| Crystal | Symmetry | Method | Result | observed |
|---|---|---|---|---|
| CsRbPa2Se6 | Fm-3m | r2SCANh | E_form -1.68 eV atom⁻¹ | - |
| PbSb2O6-type strontium metaantimonate | #162 | PBEsol, at 300 K with vibrations | V(300 K) from PBEsol including phonons 14.65 Å³ per atom | volume 14.35 Å³/atom (294 K, diffraction) |
| orthorhombic ScZrTaB₆ | #38 | DFT-r2SCAN | net magnetization 0.00 μB/atom | - |
| orthorhombic KMnN₂ | #62 | DFT-r2SCAN | site magnetic moment (max.) 0.92 Bohr magnetons; Js 0.00 T; magnitude of the spin polarization at the Fermi level 0.0 %; energy of the lowest non-ferromagnetic order relative to the ferromagnetic state -20 meV per magnetic atom | - |
| rhombohedral PBr₃Cl₁₄ | #146 | r2SCAN+D3 | ρ_calc 2.52 g cm⁻³ | - |
| VF4 | P21/c | DFT-r2SCAN | mean atomic volume 12.8 Å³ per atom | volume 12.83 Å³/atom (diffraction) |
| tetragonal Li₄WO₅ | #87 | DFT-r2SCAN | G 76 GPa; Young's modulus (Y) 179 GPa | - |
| tetragonal YZn₁₂ | #139 | DFT-PBE | calculated electronic band gap 0.00 eV | - |
| triclinic C₂NS₂Cl₃ | #2 | r2SCAN+D4 | ρ_calc 2.09 g cm⁻³; decomposition energy (negative if stable) 174 meV/atom | - |
| monoclinic Cs₄IrO₄ | #12 | r2SCAN+rVV10 | mean atomic volume 23.9 Å³ per atom | - |
| Al3SbSe4 | P21/m | r2SCAN+rVV10 | E_form -0.80 eV atom⁻¹ | - |
| FeOF | P31m | r2SCAN+rVV10 | net magnetization 0.56 μB/atom | - |
| tetragonal CsHgIn₂Sb₃ | #131 | r2SCAN+rVV10 | net magnetization 0.00 μB/atom | - |
| Os2B3 | P63/mmc | DFT-PBE | bulk modulus K 339 GPa | bulk modulus 397 GPa (powder, synchrotron XRD in a diamond anvil cell to 358 GPa) |
| M-fergusonite lutetium niobate | - | DD-r2SCANH with spin-orbit coupling | calculated electronic band gap 6.07 eV | - |
| trigonal Li₂LuYTe₄ | #164 | r2SCAN+rVV10 | calculated electronic band gap 1.18 eV | - |